Computed values

Ga2SnI6 in R3, sheet, 4 layers | HSE06+D3 | calculated energy band gap: 2.74 eV
tetragonal Sn₂Mg₂S₃Te in P4mm | DFT-PBEsol | calculated energy band gap: 0.00 eV
tetragonal FeIr₂Ni in I-4m2, (100)-oriented surface, 3.6 Å film | PBEsol+DMFT | calculated energy band gap: 0.00 eV
tetragonal ordered CdSe₀.₂Te₀.₈ in I-4m2 | HSE03 | calculated energy band gap: 1.20 eV [measured: CdSe0.2Te0.8 (alloy, F-43m): band gap = 1.43 eV (photoluminescence)]
Sc2SbSe in P-6m2 | DFT-PBEsol | calculated energy band gap: 0.00 eV
Y3Ru2Ni in P4/mmm, (101) surface, 9.6 Å film | DFT-HSE06 | calculated energy band gap: 0.00 eV
monoclinic CdHg₁₁S₁₂ in Pm | DFT-HSE06 | calculated energy band gap: 0.57 eV
tetragonal Ti₃NbFe₂ in P4/mmm, (110)-oriented surface, 4.1 Å film | DFT-HSE06 | calculated energy band gap: 0.00 eV